First-principles data

Crystal & Symmetry & Case & Functional & Remark & Result & lab value \\
\hline
NiBr3 & R-3c & - & HSE12 & - & computed band gap 0.00 eV & - \\
Cd3ZnSTe3 & R3m & - & HSE06 & - & photon energy at which the absorption coefficient reaches 10 μm⁻¹ 2.950 eV; reflectance R at λ = 589 nm 22.62 %; 589 nm refractive index 2.804; imaginary part of the refractive index at 589 nm 0.155; 193 nm refractive index 1.822; imaginary part of the refractive index at 193 nm 1.947 & - \\
Ta2NbW2Mo4 & C2/m & - & rVV10 & doubtful: it includes the strain energy of another functional's geometry & ΔE$_{f}$ -0.11 eV atom⁻¹ & - \\
NiAu$_{2}$ & I4/mmm, #139 & - & PBEsol & doubtful: it relaxed to a cell whose proportions differ from the given one's by over 8% & average volume per atom 14.8 Å³/atom & - \\
barium titanium selenide & P3m1, #156 & - & PET-OMat-S (machine-learned potential) & - & average volume per atom 27.8 Å³/atom & - \\
Pt$_{7}$Al & Fm$\bar{3}$m, #225 & +3% uniaxial strain parallel to [111] & r2SCAN+SOC & doubtful: the average over energy may be far from the value at the Fermi level itself, and can even change the other way & density of states within about 0.2 eV of the Fermi energy 0.942 states/eV per atom & - \\
Sb$_{2}$SSe$_{2}$ & P$\bar{3}$m1, #164 & - & HSE12 & - & computed E$_{g}$ (direct) 0.517 eV & Sb2SSe2 (alloy, Pnma): band gap 1.25 eV (nanostructure, optical absorption) \\
DyMoO4 & I41/amd & - & HSE06 & - & magnetic moment per atom 0.67 Bohr magnetons per atom & - \\
C9H11NO3 & P1 & at 1 GPa & HSE06+D3(BJ) & - & average volume per atom 8.5 Å³/atom & C9H11NO3 (P1) at ambient pressure: volume 9.32 Å³/atom (173 K, diffraction) \\
IrNi$_{2}$Si$_{4}$ & R$\bar{3}$m, #166 & - & vdW-DF-cx & - & average volume per atom 13.6 Å³/atom & - \\
NbFeAs & P-62m & - & HSE06 & not the ground state; doubtful: it relaxed to a cell whose proportions differ from the given one's by over 8% & average volume per atom 14.6 Å³/atom & - \\
La3Pd4Si4 & Immm & - & PBEsol & - & average volume per atom 19.8 Å³/atom & - \\